formula & space group & case & experimental value & functional & remark & valence band maximum below the vacuum level [eV] \\
\hline
chalcopyrite CdGeAs2 & I-42d & (110) surface, 12.6 Å film & - & DFT (PBE) & - & 4.98 \\
CdCl2 & P-4m2 & sheet, 5 layers & - & r2SCAN+rVV10 & - & 8.14 \\
SnGeSe4 & P2/m & sheet, 2 layers & - & revPBE+D3(BJ) & - & 5.76 \\
orthorhombic CaH2(100) surface & - & 14.8 Å thick & - & r2SCAN+D4 & - & 5.65 \\
3R-MoSSe & R3m, No. 160 & two-dimensional (2D) nanosheet, 1 monolayer & - & revTPSS & doubtful & 5.33 \\
Al1 Ga1 N4 Y2(010) surface & Cm, No. 8 & 8.7 Å thick & - & DFT (PBEsol) & - & 3.61 \\
orthorhombic GeSe & - & two-dimensional (2D) nanosheet, 3L & GeSe (orthorhombic layered, Pnma): ionisation energy = 5.48 eV (XPS) & rev-vdW-DF2 & - & 4.71 \\
BP & R-3m & (11-20) surface, 9.7 Å film & - & DFT (PBEsol) & - & 5.31 \\
GaAlN2 & P3m1 & (11-20) surface, 4.8 Å film & - & HSE06@PBE & - & 6.31 \\
anatase HfO2(001) surface & I4_1/amd, No. 141 & 5.3 Å thick & - & PW91 & - & 5.91 \\
In6 S1 Se5 & Cm, No. 8 & two-dimensional (2D) nanosheet, 1 monolayer & - & PBE+D3(BJ) & doubtful & 6.08 \\
diamond cubic Si & Fd-3m & (111) surface, 15.8 Å film, hydrogen-capped & - & r2SCAN meta-GGA & - & 4.90 \\